According to r²SCAN, Zr4Pt2NiPd (P1) (P1 site ordering, fraction of unlike pairs = 67%) has a DOS near E_F (about ±0.4 eV) of 0.746 states/eV per atom and a configurational energy (Pm ordering taken as zero) of -1.982 meV per atom.
At the HSE level, NbMnAl (P63/mmc) (spins alternating (11-20) planes) shows a DOS near E_F (about ±0.4 eV) of 0.500 states/eV per atom, a highest spin moment of any atom of 3.957 Bohr magnetons and an energy relative to the FM-initialized state of 213.8 meV per Mn atom.
At the r²SCAN level, Zr4Ir4Si3Ge (Pm) (-4.5% uniaxial strain along [100]) shows a DOS near E_F (about ±0.4 eV) of 0.522 states/eV per atom, a ΔE vs. the undeformed cell of 28.58 meV per atom and a uniaxial tensile stress (negative in compression) of -12.52 GPa.
At the HISS level, ZrCoSi (Pnma) (+1.5% biaxial strain in the (100) plane) shows a DOS near E_F (about ±0.4 eV) of 0.432 states/eV per atom, a ΔE vs. the undeformed cell of 7.871 meV per atom and a mean in-plane stress (negative in compression) of 5.671 GPa.
According to HSE12, TaV3Co4Ge4 (P-1) has a DOS near E_F (about ±0.4 eV) of 0.235 states/eV per atom.
At the r²SCAN level, Mn5Si3 (P63/mcm) (+1% biaxial strain in the (0001) plane, other dimensions held) (remark: doubtful: the average over energy may be far from the value at the Fermi level itself, and can even change the other way) shows a DOS near E_F (about ±0.4 eV) of 0.958 states/eV per atom.
At the LDA level, Zr6FeCd5 (Immm) (external pressure of 6 GPa) shows a DOS near E_F (about ±0.4 eV) of 0.786 states/eV per atom.
At the r²SCAN level, Co3PdTe8 (C2/m) (-1.6% axial strain in the [010] direction) shows a DOS near E_F (about ±0.4 eV) of 0.450 states/eV per atom, a ΔE vs. the undeformed cell of 1.544 meV per atom and a uniaxial tensile stress (negative in compression) of -1.239 GPa.
At the HSE06+D3(BJ) level, ordered PtSe1.2Te0.8 (P-3m1) shows a DOS near E_F (about ±0.4 eV) of 0.270 states/eV per atom.
At the rVV10 level, Ti7Cr6 (R-3m) shows a DOS near E_F (about ±0.4 eV) of 1.224 states/eV per atom.
According to rev-vdW-DF2, ordered Ta0.25Nb0.75S2 (Imm2) has a DOS near E_F (about ±0.4 eV) of 0.692 states/eV per atom.
At the r²SCAN level, InGaAl10N10As2 (P1) shows a DOS near E_F (about ±0.4 eV) of 0.031 states/eV per atom.
At the vdW-DF-cx level, Sc8AsP3S4 (R-3m) shows a DOS near E_F (about ±0.4 eV) of 0.382 states/eV per atom.
At the GGA-PBEsol level, La6Bi3PS2 (C2/m) shows a DOS near E_F (about ±0.4 eV) of 0.414 states/eV per atom.
According to r²SCAN, In3Bi3Se7S (R3m) has a DOS near E_F (about ±0.4 eV) of 0.241 states/eV per atom.
At the GGA-PBEsol level, FeHg2SeTe2 (C2/m) (remark: doubtful: the average over energy may be far from the value at the Fermi level itself, and can even change the other way) shows a DOS near E_F (about ±0.4 eV) of 0.753 states/eV per atom.
When unstrained V5S8 (C2/m) is measured, the ordered moment is 1.5 μB (for V, neutron diffraction). At the GGA-PBEsol level, V5S8 (C2/m) (+0.5% (100) biaxial strain) shows a DOS near E_F (about ±0.4 eV) of 0.685 states/eV per atom, a spin polarization near the Fermi level of 18.18 %, a highest spin moment of any atom of 1.394 Bohr magnetons, a ΔE vs. the undeformed cell of 0.372 meV per atom and a mean in-plane stress (negative in compression) of 1.000 GPa.
At the GGA-PBEsol level, MgAgZn2Te4 (Ama2) shows a DOS near E_F (about ±0.4 eV) of 0.383 states/eV per atom, a G_H of 11.67 GPa, a Young's modulus (Voigt–Reuss–Hill average) of 32.26 GPa, a Poisson's ratio (Hill) of 0.383, a polycrystalline longitudinal elastic wave velocity v_l of 3.369 km s⁻¹ and a shear sound speed (polycrystalline) of 1.470 km s⁻¹.
At the LDA level, V5Au7 (C2/m) shows a DOS near E_F (about ±0.4 eV) of 1.263 states/eV per atom, a spin polarization near the Fermi level of 11.66 % and a highest spin moment of any atom of 1.147 Bohr magnetons.
According to rVV10, VSn2PtSe8 (P3m1) (-1.6% uniaxial strain along [0001]) has a DOS near E_F (about ±0.4 eV) of 0.387 states/eV per atom, a spin polarization near the Fermi level of 56.24 % and a highest spin moment of any atom of 1.545 Bohr magnetons.
At the BEEF-vdW level, In8Ge3 (C2/m) (remark: doubtful) shows a DOS near E_F (about ±0.4 eV) of 0.428 states/eV per atom.
According to HSE, Sc4IrCu3 (I4/mmm) (I4/mmm site ordering, fraction of unlike pairs = 50%) has a DOS near E_F (about ±0.4 eV) of 0.534 states/eV per atom.
At the r2SCAN+SOC level, La2Cu2O5 (Pbam) (+1.2% (001) biaxial strain) shows a DOS near E_F (about ±0.4 eV) of 0.240 states/eV per atom.
At the r²SCAN level, BaCaMnCoO5 (I4/mmm) (+2% axial strain along [001] at fixed cross-section) shows a DOS near E_F (about ±0.4 eV) of 0.216 states/eV per atom, a spin polarization near the Fermi level of -59.56 %, a highest spin moment of any atom of 3.353 Bohr magnetons, a ΔE vs. the undeformed cell of 1.525 meV per atom and a uniaxial tensile stress (negative in compression) of 2.694 GPa.
According to SCAN, Fe2PtPd4Ni5 (Pm) (+2.25% (001) biaxial strain) has a DOS near E_F (about ±0.4 eV) of 0.753 states/eV per atom, a spin polarization near the Fermi level of -61.66 % and a highest spin moment of any atom of 3.333 Bohr magnetons.
According to AM05, Ni9AuSn2 (P-3m1) has a DOS near E_F (about ±0.4 eV) of 1.288 states/eV per atom.
At the r2SCAN+rVV10 level, RuRh2In3 (I4/mmm) shows a DOS near E_F (about ±0.4 eV) of 0.302 states/eV per atom.
According to r²SCAN, Mn3Zn11 (Immm) has a DOS near E_F (about ±0.4 eV) of 0.344 states/eV per atom, a spin polarization near the Fermi level of -33.80 % and a highest spin moment of any atom of 3.898 Bohr magnetons.
At the r²SCAN level, MgZrIrCo (P4/nmm) shows a DOS near E_F (about ±0.4 eV) of 0.435 states/eV per atom, a spin polarization near the Fermi level of -23.22 % and a highest spin moment of any atom of 1.328 Bohr magnetons.
At the r²SCAN level, CaMoO3 (I4/mcm) shows a DOS near E_F (about ±0.4 eV) of 0.461 states/eV per atom.
According to GGA-PBEsol, Y3Ni4As4 (Immm) has a DOS near E_F (about ±0.4 eV) of 0.529 states/eV per atom, a G_H of 66.61 GPa, a Young's modulus (Voigt–Reuss–Hill average) of 169.9 GPa, a Poisson's ratio (Hill) of 0.276, a polycrystalline longitudinal elastic wave velocity v_l of 5.443 km s⁻¹ and a shear sound speed (polycrystalline) of 3.029 km s⁻¹.
According to WC, TiNb3Co8 (P3m1) has a DOS near E_F (about ±0.4 eV) of 1.459 states/eV per atom, a spin polarization near the Fermi level of -4.62 % and a highest spin moment of any atom of 0.409 Bohr magnetons.